orthorhombic CaCl$_{2}$ in #58 | LDA | mean atomic volume: 25.5 Å^3/atom; vs observed: volume = 28.09 Å³/atom (diffraction)
ZrMoCN in #160 | PET-MAD-S 1.6 (machine-learned potential) | mean atomic volume: 11.3 Å^3/atom
TiSiO4 in F-43m | PBE+U | Voigt–Reuss–Hill shear modulus: 25.88 GPa | modulus of elasticity (Hill average): 72.05 GPa | single-crystal elastic constant C11: 133.5 GPa | single-crystal elastic constant C12: 100.0 GPa | single-crystal elastic constant C44: 34.67 GPa
Bi2RuAlO6 in R-3 | MACE-MPA-0 (machine-learned potential) | incompressibility: 113 GPa
lutetium aluminum oxide LuAlO$_{3}$ in #161, lattice fixed to that of InAlO$_{3}$ | PBE (remark: without LO-TO splitting) | highest Γ-point phonon frequency: 692 1/cm
intermetallic MnFe$_{2}$Ni$_{9}$ in #65, (001) biaxial strain, ε = -1.5% | PBEsol | mean atomic volume: 10.5 Å^3/atom
EuZn2Sn2 in P4/nmm | PBE+U | a: 4.684 angstrom | c-axis length: 11.34 angstrom; vs observed: a = 4.528, c = 11.37 Å (X-ray diffraction)
ZrWSi2 in Pmmm | r²SCAN | mean atomic volume: 16.0 Å^3/atom